First-principles data

At the DFT-PBEsol level, a (100)-oriented surface of B19 WIr (11.1 Å slab) shows a surface energy of 3.03 J/m².
At the DFT-PBE level, Zn replacing In in ordered Al0.5In0.5 [R-3m] (site fraction 1/16) (remark: doubtful: the k-mesh, or the interpolation on it, may be too coarse) shows a density of states within about 0.4 eV of the Fermi level of 0.352 states/eV per atom.
At the DFT-PBE level, MoP [P-6m2] shows a volume of 14.5 Å³ per atom. When it is measured, the volume is 14.35 Å³/atom (diffraction).
At the DFT-HSE06 level, a neutral W vacancy (site 2 of 4) in ordered WS1.25Se0.75 [Pm] (supercell size: 24 atoms) shows a calculated gap between filled and empty levels of 0.092 eV.
At the optB88-vdW level, W2Mo3S3Se7 [Cm] (remark: doubtful: it includes the strain energy of another functional's geometry) shows a formation energy of -0.73 eV per atom.
At the DFT-PBEsol level, Si substituting for Ga (site 1 of 3) in Ga3Al5N8 [P3m1] (16.7% Si) shows a lattice constant a of 3.137 Å, a lattice constant c of 20.19 Å, a mean distance from the doped site to its 4 nearest neighbours of 1.857 Å and a change in volume per atom of -0.459 %.
According to DFT-r2SCAN, a (100)-oriented surface of Mg5ZnO6 [C2/m] (19.0 Å slab) has an electron affinity of 1.34 eV.
At the WC level, a (010)-oriented surface of ZnSnAsP [Cc] (12.2 Å slab) (remark: doubtful: it includes the strain energy of another functional's geometry) shows a surface energy of 0.74 J/m².
According to PBEsol+D3, a (11-20)-oriented surface of wurtzite CdTe [P6_3mc] (9.2 Å slab) has an ionization potential of 5.35 eV. In the lab, CdTe (phase not stated) shows an ionisation energy of 5.78 eV (photothreshold).
At the PET-OMat-S (machine-learned potential) level, ordered Cs0.5Rb0.5GeCl3 [Pm] shows a transverse speed of sound in a polycrystal of 0.975 km/s and an elastic Debye temperature of 98.36 K.
At the DFT-r2SCAN level, ordered Hf0.5Zr0.5SSe [Cm] (remark: doubtful: it includes the strain energy of another functional's geometry) shows a formation energy of -1.69 eV per atom.
At the PET-OMAD-S (machine-learned potential) level, ordered InSb0.25As0.25P0.5 [P-42m] shows a shear modulus (Hill average) of 25.58 GPa, a Young's modulus (Hill average) of 66.29 GPa, a highest zone-centre vibration of the computed cell of 291.0 cm⁻¹, an energy of mixing from In4AsP3 and In4Sb3As in the P-43m structure of 24.89 meV/atom, a Poisson's ratio (Hill average) of 0.296 and a Vickers hardness (empirical estimate) of 3.862 GPa.
According to PET-OMAD-S (machine-learned potential), IrSn2 [Fm-3m] has a volume of 21.2 Å³ per atom. In experiments on IrSn2 (Fm-3m), the volume is 21.22 Å³/atom (diffraction).
According to PBE+D3(BJ), a two-dimensional crystal of Bi2Te3-type In2Te3 [R-3m] (3-layer slab) has a mean distance to the nearest neighbour of 2.942 Å, a height between the outermost atoms of 25.71 Å and a mean spacing of the layers of 9.405 Å.
At the DFT-r2SCAN level, Pb substituting for Cr in NaLiCr2O4 [P-1] (1 in 8) shows a net spin moment of the cell of 2 μB and a largest spin moment on one atom of 2.450 μB.
According to PET-OMAD-S (machine-learned potential), ZrSn3C4 [P-43m] has a formation energy of 0.58 eV per atom.
According to DFT-PBE, the (110) surface of zinc-blende CdS [F-43m] (6.3 Å film) has a mean distance to the nearest neighbour of 2.510 Å, a distance between the film's outermost nuclei of 4.455 Å and a shortest distance between two atoms of 2.484 Å.
At the TPSS level, ordered In0.5Ga0.5Sb0.5As0.5 [Pm] (remark: doubtful: it includes the strain energy of another functional's geometry) shows a formation energy of -0.14 eV per atom.
At the DFT (LDA) level, Cu2NI [I-4m2] shows a formation energy of 0.16 eV per atom.
At the PW91 level, a (100)-oriented surface of beta-LiGaO2 (10.8 Å slab) shows an electron affinity of 3.70 eV.
At the DFT-PBEsol level, K2PdBr3Cl [Amm2] shows a density of 3.427 g/cm³, a mean distance to the nearest neighbour of 2.619 Å, a lattice constant a of 4.242 Å, a lattice constant b of 10.01 Å, a lattice constant c of 10.49 Å and a mean distance from Cl to its nearest neighbour of 2.311 Å.
At the DFT-r2SCAN level, N replacing C (next to 1 Mo and 3 Si) in MoSiC2 [P6_3mc] (with 6.25% nitrogen) shows a lattice constant a of 3.081 Å, a lattice constant c of 11.22 Å, a mean distance from the doped site to its 4 nearest neighbours of 1.939 Å and a change in volume per atom of -0.886 %.
According to LAK, N replacing C in NbC [I4/mmm] (doped at 1 in 16, biaxially strained by +1.6% in the (001) plane) (remark: doubtful: it includes the strain energy of another functional's geometry) has a substitution energy of -1.16 eV.
According to HSE03, a neutral Se-on-Ga antisite defect (next to 1 Al, 2 S and 1 Se) in a sheet of AlGa5Se3S3 (supercell size: 36 atoms) has a calculated widest gap near the Fermi level of 1.878 eV, a calculated gap between filled and empty levels of 0.488 eV, a net spin moment of the cell of 1 μB and a largest spin moment on one atom of 0.154 μB.